| Crystal | Space group | Case | Method | Remark | Result | measured |
|---|---|---|---|---|---|---|
| In2Ir2O7 | Fd-3m | (110) surface | r²SCAN+rVV10 | - | work function Φ 5.32 eV | - |
| CoMn2 | #139 | - | DFT-r2SCAN | - | mean energy for a set of vacant lattice sites 2.20 eV | - |
| Ge4Zr5 | #193 | (10-10) slab | the study of adsorption in HSE06+D4 (starting from r²SCAN's structures) | - | E_ads(O) from HSE06+D4 -2.633 eV | - |
| InAlO3 | P63/mmc | (10-11) surface | r²SCAN+rVV10 | - | surface energy per unit area 1.70 J/m² | - |
| As6Ca5Ga2 | #55 | - | DFT-HSE06 | - | theoretical band gap 0.71 eV | - |
| N2NbSc | #194 | - | DFT-HSE06 | - | total magnetic moment per atom 0.00 μB per atom | - |
| CaO3Zr | #63 | - | DFT-r2SCAN | - | mass density 4.55 g/cm3; decomposition energy (negative if stable) 35 meV/atom; E_coh 6.82 eV atom⁻¹ | CaO3Zr (perovskite type, Pnma): density = 4.621 g/cm³ (X-ray cell volume) |
| Bi2O4Zn | #130 | (100) slab | DFT-r2SCAN | - | VBM depth below vacuum 6.37 eV | - |
| PdSnAs | P21/c | - | r²SCAN+rVV10 | - | volume 20.2 Å3/atom | - |
| C2NTi6 | #136 | (210) slab | DFT-r2SCAN | - | surface energy per unit area 2.42 J/m² | - |
| monoclinic BaBiO3 | #12 | - | r²SCANh | - | volume 16.4 Å3/atom | volume = 16.51 Å³/atom (diffraction) |
| FeRhSb6 | #12 | - | DFT-r2SCAN | - | elongation of the equilibrium morphology 1.01; flatness of the equilibrium crystal shape 1.004; percentage area of the main crystallographic form in the equilibrium habit 14 %; mean surface energy of the equilibrium morphology 0.86 J/m²; formation energy of a 5 nm nanoparticle -0.028 eV atom⁻¹; sphericity of the Wulff shape 0.95 | - |
| Si-I | - | substitutional Al atom (Al_Si) | the study of a defect (r²SCAN, against HSE06's band edges) | - | formation energy of the defect with the Fermi level at mid-gap, under growth conditions that favour it 0.88 eV | - |
| Ag2Sr | #74 | (121) slab | DFT-r2SCAN | - | work function Φ 2.98 eV | - |
| Cu3Nb2O8 | #2 | - | r²SCANh | - | theoretical smallest direct band-gap energy Eg,dir 2.60 eV; theoretical energy gap including spin-orbit interaction 2.56 eV; mass density 5.64 g/cm3; decomposition energy (negative if stable) 2 meV/atom | Cu3Nb2O8 (P-1): band gap = 2.5 eV (film, 145 nm, 295 K, UV-vis absorption edge) |
| 2H-S2Ta | - | (0001) slab | r²SCAN+D4 | - | surface energy per unit area 0.14 J/m² | - |
| stoiberite (Cu5O10V2) | - | (001) slab | DFT-r2SCAN | - | r2SCAN Ead(H2O) -0.67 eV; r2SCAN Ead(NH3) -1.02 eV; ΔEad(H2O) − ΔEad(NH3) from DFT with r²SCAN 0.35 eV | - |
| CaSn4Te5 | I4/mmm | - | DFT-r2SCAN | - | volume 32.6 Å3/atom | - |
| Cl8Mg3Tl2 | #12 | (100) slab | r²SCAN+rVV10 | - | surface energy per unit area 0.17 J/m² | - |
| Al3Nb2Pd | #194 | (0001) slab, slab: large | RPBE | - | S adsorption energy (RPBE) -2.75 eV | - |
| Pb4S4SnTe | #160 | - | DFT-HSE06 | - | valence band complexity factor Nv*K* from HSE06 1.4; hole mass mh along the lowest-mass direction with the HSE06 hybrid functional 0.10 m_e; HSE06 hole effective mass along the heaviest direction 0.11 m_e; HSE06 minimum direct VB1–VB2 splitting near the VBM 0.72 eV; assured hole Fermi surface complexity factor (HSE06) 0.8; assured hole density-of-states effective mass (HSE06) 0.10 m_e | - |
| Ca4O5Zn | #166 | ion: Mn2+, site: Ca | r²SCAN+U, scaled to measurement | - | Eem(Mn²⁺) from r²SCAN+U 1.755 eV | - |
| HfMnSb2 | #164 | - | DFT-r2SCAN | - | mass density 8.45 g/cm3; decomposition energy (negative if stable) -13 meV/atom; E_coh 4.12 eV atom⁻¹; density of states at the Fermi level 0.38 per eV per atom | - |
| Fe3GaSi2 | P212121 | - | DFT-r2SCAN | - | total magnetic moment per atom 0.74 μB per atom | - |
| Bi2O2Se | #139 | (001) slab, against: CdTe | HSE06, as a correction to r²SCAN+rVV10 | about 1.2 eV less on a face of like energy | HSE06 ionization potential 5.83 eV; HSE06 electron affinity 4.68 eV | Bi2O2Se (I4/mmm): ionisation energy = 5.1 eV (n-type, valence band level) |
| MgO6TiTm2 | #14 | - | DFT-r2SCAN | - | E_form -3.65 eV atom⁻¹ | - |
| Ag3VO4 | C2/c | - | DFT-r2SCAN | - | E_form -1.27 eV atom⁻¹ | - |
| NaO8V3 | #11 | - | DFT-r2SCAN | - | volume 12.4 Å3/atom | - |
| Cu4Ti3 | #139 | - | DFT-r2SCAN | - | mass density 6.89 g/cm3; decomposition energy (negative if stable) -3 meV/atom; E_coh 4.36 eV atom⁻¹; density of states at the Fermi level 0.35 per eV per atom | - |
| PdSn6Sr2 | #164 | (10-10) slab | DFT-r2SCAN | - | work function Φ 3.16 eV | - |
| CHf2N | #166 | interstitial Zn (Zn_i) | DFT-r2SCAN | with one N atom pushed out of its site | intercalation voltage for one added Zn atom -3.99 V; volume occupied by a single inserted Zn atom 23.2 Å^3 | - |
| Ag2CdGeTe4 | #82 | neutral vacant Te site (Va_Te) | DFT-r2SCAN | - | change in net magnetic moment per vacancy 0.00 μ_B | - |